DFT results

- NiPt in Pm-3m, at 1.5 GPa: DFT-PBE near-Fermi-level density of states (DOS, window half-width ≈ 0.2 eV) 1.617 states/eV per atom, mean carrier speed at the Fermi energy 3.279 10⁵ m/s
- ZrBeSi in P63/mmc: DFT-r2SCAN lattice parameter along the a axis 3.727 Å, lattice parameter c 7.249 Å, ρ 4.888 g/cm³, mean nearest-neighbour distance 2.372 Å, minimum distance from Zr to its nearest neighbors 2.813 Å, first-shell Zr bond distance (max.) 2.813 Å; vs measured: a = 3.71, c = 7.19 Å (filled NiAs type, X-ray diffraction), density 4.95 g/cm³ (filled NiAs type, X-ray diffraction)
- lithium hexafluorophosphate (LiPF$_6$) in No. 148: HSE06@PBE calculated VBM–CBM gap 10.09 eV
- NbAs in Fm-3m: WC mean atomic volume 17.8 Å^3/atom; vs measured: NbAs (I41md): volume 17.39 Å³/atom (diffraction)
- ordered ZnS$_{0.6}$Se$_{0.4}$ in No. 160, uniaxial strain ε = -1% along [1$\bar{1}$00]: PET-MAD-S 1.6 (machine-learned potential) E$_{strained}$ − E$_{unstrained}$ 0.582 meV/atom, tension-positive uniaxial stress -0.886 GPa
- TiVNbN3 in P3m1: PET-OMat-S (machine-learned potential) mean atomic volume 9.8 Å^3/atom
- GdY3Ni4Sb4 in P-43m: SCAN largest local magnetic moment (spin contribution) 6.934 μ_B
- Ti$_2$Si$_3$C$_5$ in No. 156: DFT-r2SCAN ΔE$_f$ -0.30 eV per atom
- NbMo$_2$Se$_4$ in No. 12: DFT-PBEsol lattice parameter along the a axis 13.74 Å, lattice parameter b 3.239 Å, lattice parameter c 6.273 Å, ρ 7.804 g/cm³, mean nearest-neighbour distance 2.540 Å, conventional unit-cell parameter β 113.7 degrees
- GeO, sheet: DFT-r2SCAN ionization energy 5.91 eV
- HfSi$_2$O$_6$ in No. 21, at p = 12 GPa: HSE06@PBE calculated E$_g$^dir 6.622 eV
- perovskite potassium magnesium fluoride in No. 221: DFT-PBE mean atomic volume 13.3 Å^3/atom; vs measured: volume 12.70 Å³/atom (diffraction)